DFT results

PBEsol run on Pt2LuSi [Pnma] finished: bulk modulus = 178 GPa
a learned potential (on structures that it relaxed and DFT didn't) run on V2SiO5 [I41/amd], ion: Cu, by: interstitial, directions: 1 finished: copper interstitial migration energy along the most favorable pathway (machine-learning potential) = 1.303 eV
r2SCAN run on Rh2MgSi [Fm-3m] finished: average volume per atom = 13.2 Å³/atom
QSGW run on cubic germanium monotelluride [Fm-3m] finished: minimum vertical gap E_g,dir in qsGW = 0.34 eV
DD-r2SCANH run on HoLi3P2 [P-3m1] (remark: 4f levels left out) finished: calculated band gap E_g = 0.93 eV
r2SCAN run on In2CoLa6 [Amm2] finished: mass density = 6.57 g/cc, ΔE vs. competing phases = 69 meV atom⁻¹, density of states at the Fermi level = 0.82 per eV per atom
r2SCAN run on CaWO4 [P2/c] finished: average volume per atom = 12.8 Å³/atom [expt.: CaWO4 (I41/a): volume 13.02 Å³/atom (298 K, diffraction)]
r2SCAN+rVV10 run on La2Sr2O5 [Cmce] finished: net magnetization = 0.00 Bohr magnetons per atom
r2SCAN run on diamond cubic Si [Fd-3m] finished: shallow-acceptor binding energy (hydrogenic effective-mass model) = 32.2 meV, effective Bohr radius of a hydrogenic acceptor = 19.1 Å, donor level depth E_C − E_D (hydrogenic model) = 30.1 meV, donor Bohr radius = 19.9 Å, ε_static (point-charge screening) = 11.7
r2SCAN+rVV10 run on Zn(C4H6N2)(HPO3) [P212121] finished: shear modulus = 9 GPa, elastic modulus = 24 GPa
r2SCAN run on margarosanite (PbCa2Si3O9) finished: shear modulus = 40 GPa, elastic modulus = 102 GPa
LDA run on chromium aluminum carbide MAX phase [P6_3/mmc], (20-21) face, spin-unpolarized finished: surface formation energy = 2.60 J/m2
r2SCAN run on ZnScY [P4/nmm] finished: average volume per atom = 23.5 Å³/atom
r2SCAN run on Rh2HoSi2 [I4/mmm], (001) face finished: E_ads(H) from r2SCAN = -0.33 eV, r²SCAN adsorption energy of CO = -2.158 eV, r2SCAN adsorption energy of H relative to that of CO = 1.83 eV
HSE06 run on otavite (cadmium carbonate) [R-3c] finished: calculated smallest direct gap = 5.69 eV, calculated fundamental gap including spin–orbit effects = 4.83 eV
r2SCAN run on K4As2Se5 [Cm] finished: average volume per atom = 35.9 Å³/atom
r2SCAN+rVV10 run on ZnBa2Se3 [Pnma] finished: donor level depth E_C − E_D (hydrogenic model) = 62.7 meV, donor Bohr radius = 9.5 Å, ε_static (point-charge screening) = 12.3
the study of a defect in HSE06 (with r2SCAN's lattice and size correction) run on Hf3ZrO8 [P1], Ti on Zr's site finished: E_C − E_D (HSE06) = 4.87 eV, HSE06 defect acceptor level above the VBM = 3.59 eV, HSE06 depth of the defect's deepest level from the nearer band edge = 2.22 eV
r2SCAN run on Hf3N [R-3c], (10-10) face finished: surface formation energy = 2.33 J/m2
r2SCAN run on GaMg2AgTe4 [I-42m], neutral Ag-site vacancy (V_{Ag}) finished: ΔM_tot per vacancy = 0.00 Bohr magnetons
the study of a defect (r2SCAN, against HSE06's band edges) run on Zn2SiO4 [I-42d], Rh on Si's site finished: defect formation energy E_f (E_F at midgap, most favorable chemical potentials) = 3.01 eV
r2SCAN+rVV10 run on ScBaNaSi2O7 [P2_1/m] finished: net magnetization = 0.00 Bohr magnetons per atom
r2SCAN+rVV10 run on cadmium germanium nitride [Pna2_1] finished: average volume per atom = 13.1 Å³/atom
r2SCAN run on AlMgCa [Imma] finished: calculated band gap E_g = 0.00 eV